r2SCAN gives Hf2Sn (space group I4/mmm) (remark: doubtful: the average over energy may be far from the value at the Fermi level itself, and can even change the other way) a DOS within ~0.2 eV of E_F of 0.456 states/eV per atom.

In experiments on unstrained IrSn2 (Fm-3m), the volume is 21.22 Å³/atom (diffraction). PBEsol predicts that IrSn2 (space group Fm-3m) (-0.75% biaxial strain in the (110) plane) has a volume per atom of 21.1 Å³ per atom.

PET-OMat-S (machine-learned potential) predicts that Mg4RuCu3 (space group P4/mmm) has a lowest zone-center optical phonon frequency (negative if imaginary) of 80.53 cm⁻¹.

AM05+SOC gives Ti5Mo4Al (space group P4/mmm) a DOS within ~0.2 eV of E_F of 1.375 states/eV per atom.

PBEsol gives Cu2CaSiSSe3 (space group Cm) a volume per atom of 21.6 Å³ per atom.

r2SCAN predicts that Heusler MnIr2Ga has an elastic stiffness coefficient c12 of 194.1 GPa, an elastic stiffness coefficient c44 of 138.4 GPa, a largest local magnetic moment (spin contribution) of 3.695 Bohr magnetons, a VRH Poisson's ratio of 0.311, a v_L (polycrystal) of 4.964 km s⁻¹ and a transverse sound velocity v_t of the polycrystalline aggregate of 2.599 km s⁻¹.

B3PW91 gives PbMg2Se2Te (space group Immm) (+2.25% uniaxial strain along [001]) a calculated E_g (direct) of 2.032 eV.

LDA gives PbFCl-type BiOBr (-1.5% biaxial strain in the (001) plane) an average electron effective mass of 0.33 m0.